Simulation summary

1. Co2 Ge1 Pd2 Si1 (space group P-6m2), in the Pd<sub>2</sub>Ir<sub>2</sub>GeSi lattice: PBE computed bandgap 0.0 eV
2. MoSe<sub>2</sub> (molybdenum(IV) selenide), nanosheet: MACE-MPA-0+D3(BJ) (machine-learned potential) (remark: without LO-TO splitting) highest optical phonon frequency at Γ 339 cm-1
3. BaTiO<sub>3</sub> (barium metatitanate) (space group Pm-3m), in the BaSnO<sub>3</sub> lattice: PBE Poisson's ratio ν<sub>H</sub> in the Hill approximation 0.189, polycrystalline longitudinal sound velocity 5.972 km s⁻¹, shear sound speed (polycrystalline) 3.697 km s⁻¹, Debye temperature Θ<sub>D</sub> from the average sound velocity 497.1 K [lab value: unstrained BaTiO3 (P4mm): Poisson's ratio = 0.3 (ceramic, approximate value), longitudinal speed of sound = 5.47 km/s (thickness mode of piezoelectric plate), transverse speed of sound = 3.16 km/s (ceramic, poled, 90° cut to poling axis)]
4. cubic Laves phase lanthanum dialuminide (space group Fd-3m): PET-OMat-S (machine-learned potential) polycrystalline longitudinal sound velocity 5.158 km s⁻¹, shear sound speed (polycrystalline) 3.167 km s⁻¹, Debye temperature Θ<sub>D</sub> from the average sound velocity 368.2 K [lab value: Debye temperature = 352 K (calorimetric, low-temperature heat capacity)]
5. diamond cubic elemental tin: MACE-MPA-0 (machine-learned potential) volume 36 A^3/atom [lab value: volume = 34.19 Å³/atom (diffraction)]
6. As2 Ca4 Se1 (space group P-6m2): r2SCAN direction-averaged hole mass m<sub>h</sub> (harmonic mean) 0.990 mₑ
7. Cd1 Cs2 O6 Se2 (space group R-3m): HSE06@PBE computed lowest direct bandgap 5.558 eV
8. TiTaRu2 (space group P4/mmm): PBE (remark: doubtful: the average over energy may be far from the value at the Fermi level itself, and can even change the other way) mean density of states in a window of roughly ±0.2 eV centred on E<sub>F</sub> 0.808 states/eV per atom